DFT results

Compound	Space group	System	Functional	Volume [Å³ per atom]	expt.
rhombohedral Al1 As4 In2 Sc1	R3m, rhombohedral	-	DFT-r2SCAN	27.0	-
orthorhombic I5 In4 Tl1	Immm, orthorhombic	-	DFT (LDA)	38.1	-
MgScRh4	F-43m	-	DFT-r2SCAN	16.0	-
LiMgIrSn	F-43m	-	DFT-PBEsol	16.0	-
PbSnS2	R-3m	-	DFT-r2SCAN	25.6	-
orthorhombic Ni3 Ti1	Fmmm, orthorhombic	-	EAM (force field)	12.2	Ni3 Ti1 (P63/mmc): volume 11.67 Å³/atom (diffraction)
rhombohedral Cd4 S1 Se2 Te1	R3m, rhombohedral	-	DFT-r2SCAN	29.4	-
N2O	Pnma	at 1 GPa	HSE06+D3	14.4	-
Ta2O5	Cmmm	-1% biaxial strain in the (001) plane	DFT-PBEsol	13.6	unstrained Ta2O5 (Pmmm): volume 12.73 Å³/atom (diffraction)
trigonal Hf1 S3 Te1 Zr1	P3m1, trigonal	-	r2SCAN+D3(BJ)	24.5	-
TiAl3-type Pd3In	-	at 2.5 GPa	SCAN	15.6	-
orthorhombic O3 Sc2	Pbcn, orthorhombic	-	PET-OMAD-S (machine-learned potential)	11.1	O3 Sc2 (Ia-3): volume 11.89 Å³/atom (296 K, diffraction)